formula  symmetry  functional  bulk modulus [GPa]  measured
zinc silicon diarsenide  I212121  r²SCAN+rVV10  80  -
Al2Si2O7  C2/m  r2SCAN meta-GGA  195  -
ordered Hg0.75Zn0.25S  P-43m  r²SCAN+rVV10  66  -
Sc3TiB8  Fmmm  r2SCAN meta-GGA  210  -
Ba3Nb4O12  Im-3m  r2SCAN meta-GGA  192  -
Ga3OCl4  P-1  r²SCAN+rVV10  17  -
OsIrAl2  Fm-3m  r2SCAN meta-GGA  254  -
LiTmMgS3  Imm2  r²SCAN+rVV10  70  -
Mg3Al2N4  C2/c  r²SCAN+rVV10  143  -
Re3Ru2OsB9  R3m  r2SCAN meta-GGA  341  -
TiC4  R-3m  r2SCAN meta-GGA  313  -
MoB2S4  P-6m2  r²SCAN+rVV10  58  -
Y6Bi5Te7  Pccm  r²SCAN+rVV10  64  -
Ag3PTe4  Pmn21  r²SCAN+rVV10  41  -
HfTi2TaN4  P4/mmm  r2SCAN meta-GGA  304  -
Tl2GaGe2Si2BO12  I-4  r2SCAN meta-GGA  56  -
Ba4Al4Ge3Si  P63/mmc  r²SCAN+rVV10  51  -
Mg11Cu2Sb8  P-1  r2SCAN meta-GGA  44  -
Si16BC14N  P-42m  r2SCAN meta-GGA  221  -
NiCuBe2  Fm-3m  r2SCAN meta-GGA  175  -
auricupride (Cu3Au)  -  r2SCAN meta-GGA  161  bulk modulus = 152 GPa
Ni2O3  P2/m  r²SCAN+U  106  -
CuAmO2  P63/mmc  r²SCAN+U  113  -
ZrCoIn  P-62m  r2SCAN meta-GGA  125  -